Calculated properties

Calculations on Pd₂Au (C2/c, monoclinic) with HSE06 yield a DOS near E_F (about ±0.2 eV) of 1.060 states/eV per atom.
Calculations on Zr2HgI2Br2 (C2/m) with r2SCAN+rVV10 (remark: doubtful: it includes the strain energy of another functional's geometry) yield a ΔE_f of -1.24 eV/atom.
Calculations on NiRh₂Ga₃ (P4/mmm, tetragonal) with MS1 yield a DOS near E_F (about ±0.2 eV) of 0.421 states/eV per atom.
With GGA-PBEsol, we obtain for Ta₂Al (P-62m, hexagonal) (remark: without LO-TO splitting) a highest optical phonon frequency at Γ of 336 cm^-1.
With r²SCAN, we obtain for CsNaWCl₆ (P312, trigonal) (remark: without LO-TO splitting) a highest optical phonon frequency at Γ of 342 cm^-1.
With GGA-PBEsol, we obtain for Cs₆B₂S₅O (Pm, monoclinic) a V/N of 46.3 Å³ per atom.
With MACE-MPA-0 (machine-learned potential), we obtain for WMo2 (P-1) a minimum optical phonon frequency ω_min at the Γ point (imaginary modes negative) of 120.8 cm^-1.
With rVV10, we obtain for Hf₂SnPtSe₈ (P2/m, monoclinic) (under uniaxial strain of -2.4% in the [100] direction) a DOS near E_F (about ±0.4 eV) of 0.281 states/eV per atom, an E_strain of 3.131 meV atom⁻¹ and a uniaxial stress (tension positive) of -1.603 GPa.
Calculations on C49 titanium disilicide with PET-OMAD-S (machine-learned potential) yield a V/N of 13.9 Å³ per atom. As measured, TiSi2 (Fddd) has a volume of 14.14 Å³/atom (diffraction).
Calculations on wurtzite BeO (P63mc) (+2% uniaxial strain along [1-100]) with r2SCAN+D3(BJ) yield a static k value of 7.0. As measured, unstrained BeO (P63mc) has a static permittivity of 6.6 (at 10 GHz).
With r2SCAN+D3(BJ), we obtain for LiCuHfBr₆ (R3, rhombohedral) (+2.25% shear, axes [1-100] and [0001]) a mean nearest-neighbour (NN) spacing of 2.477 Å, a shortest Hf–X distance (X in the first shell) of 2.544 Å and a longest center-to-vertex distance in the Hf coordination polyhedron of 2.705 Å.
With r2SCAN+rVV10, we obtain for TiWS₂Te₂ (P-6m2, hexagonal) (under uniaxial strain of -1% in the [11-20] direction) (remark: without LO-TO splitting) a highest optical phonon frequency at Γ of 371 cm^-1.